First-principles data

r2SCAN meta-GGA gives MnIrCu2 in I4/mmm (remark: without LO-TO splitting) an ω_max(Γ) of 247 cm⁻¹. DFT (PBEsol) predicts that LuScTi2O7 in C2 has a bulk modulus B of 137 GPa. SOGGA predicts that Sc6TeS12 in R-3 has a mean density of states in a window of roughly ±0.4 eV centred on EF of 0.191 states/eV per atom. DFT (PBEsol) gives ordered W0.25Mo0.75 in Cmmm a formation enthalpy of 0.00 eV atom⁻¹. PET-OMAD-S (machine-learned potential) predicts that V2TaNbC4 in Pmmm has a bulk modulus B of 285 GPa. MACE-MPA-0 (machine-learned potential) predicts that In3AlP2Sb2 in P3m1 (at the lattice parameters of Ga3AlP2Sb2) (remark: without LO-TO splitting) has an ω_max(Γ) of 467 cm⁻¹. r²SCAN+SOC predicts that Ba4H4At3Cl in I4mm has a formation enthalpy of -1.37 eV atom⁻¹. PBEsol+SOC gives Ta2Ti2CN3 in P3m1 a net magnetization of 0.12 μB/atom. DFT-LDA gives Cu2ZnZrSe4 in I-42m a theoretical min. direct gap of 0.733 eV. r2SCAN meta-GGA predicts that LaYMn2Fe2P4 in C222 has a V/N of 14.9 Å³/atom. HSE06 hybrid DFT gives B-tantalum pentoxide in C2/c a theoretical band gap Eg of 4.73 eV. As measured, Ta2O5 (phase not stated) has a band gap of 4.1 eV (approximate value). optB88-vdW predicts that magnesium oxide in P42/mnm (remark: without LO-TO splitting) has an ω_max(Γ) of 610 cm⁻¹. In experiments on MgO (rocksalt, Fm-3m), the highest zone-centre phonon is 396 cm⁻¹ (single crystal, 300 K, infrared spectroscopic ellipsometry). DFT (PBEsol) gives AlBNP in Pmc21 ((001) biaxial strain, ε = +3%) a total energy per atom referenced to zero strain of 20.05 meV atom⁻¹ and a mean in-plane stress σ∥ (positive = tensile) of 8.689 GPa. PET-MAD-S 1.6 (machine-learned potential) predicts that SnGe2Si6C in Cm has a bulk modulus B of 89 GPa. DFT (PBEsol) predicts that PbSi4C in Imm2 (-1.2% strain applied along the [010] axis) has a mean density of states in a window of roughly ±0.2 eV centred on EF of 0.284 states/eV per atom, a total energy per atom referenced to zero strain of 1.106 meV atom⁻¹ and a uniaxial stress σ (positive in tension) of -1.463 GPa. DFT (PBEsol) predicts that ordered Mg0.6Hg0.4Se in R3m (remark: without LO-TO splitting) has an ω_max(Γ) of 304 cm⁻¹.